Within PBEsol, Ga3Al2N3P2 (R3m) (remark: without LO-TO splitting) is found to have a top zone-centre optical mode of 702 cm^-1.
Within HSE06, wurtzite cadmium telluride (-1% uniaxial deformation along [0001]) is found to have a calculated VBM–CBM gap of 1.58 eV. When CdTe (P63mc) is measured, the band gap is 1.47 eV (film, UV-Vis absorption).
Al2Si (#129) was studied in vdW-DF2, where its ΔE_f equals 0.24 eV atom⁻¹.
Within HSE06, WAl3 (#123) is found to have a volume per atom of 15.7 Å³/atom.
half-Heusler ScPtSb (-2% (110) biaxial strain) was studied in HSE06, where its calculated VBM–CBM gap equals 0.82 eV.
CoRh2Ir (#119) was studied in PBEsol, where its C12 equals 206.6 GPa, its C13 equals 206.0 GPa, its C33 equals 460.5 GPa, its C44 equals 211.3 GPa, its maximum local spin moment equals 1.502 Bohr magnetons and its polycrystalline Poisson's ratio ν (Hill average) equals 0.257.
Ni4MgSb (#12) was studied in r2SCAN, where its electronic DOS in a window of about ±0.2 eV centered on the Fermi energy equals 0.668 states/eV per atom.
Within ωB97X, ordered Li2S0.5Se0.5 (#166) is found to have a calculated VBM–CBM gap of 8.46 eV.
Pb3Ge5 (#38) (+2.25% biaxial strain in (010), no Poisson relaxation) was studied in PBEsol, where its calculated VBM–CBM gap equals 0.00 eV.
LaLuCo2Si2 (#74) was studied in TM, where its electronic DOS in a window of about ±0.4 eV centered on the Fermi energy equals 0.541 states/eV per atom.
Within SevenNet-0 (machine-learned potential), Cs3AgTe (#176) (-0.5% uniaxial deformation along [0001]) is found to have a strain energy of 0.101 meV/atom and a uniaxial stress (+ tensile, − compressive) of -0.125 GPa.
In4Pb3GeTe4 (#8) was studied in rVV10, where its electronic DOS in a window of about ±0.4 eV centered on the Fermi energy equals 0.209 states/eV per atom, its highest Gamma-point phonon wavenumber of the calculated cell equals 196.4 cm^-1 and its E_mix (ref. InGeTe and InPbTe, both R-3m) equals 3.609 meV/atom.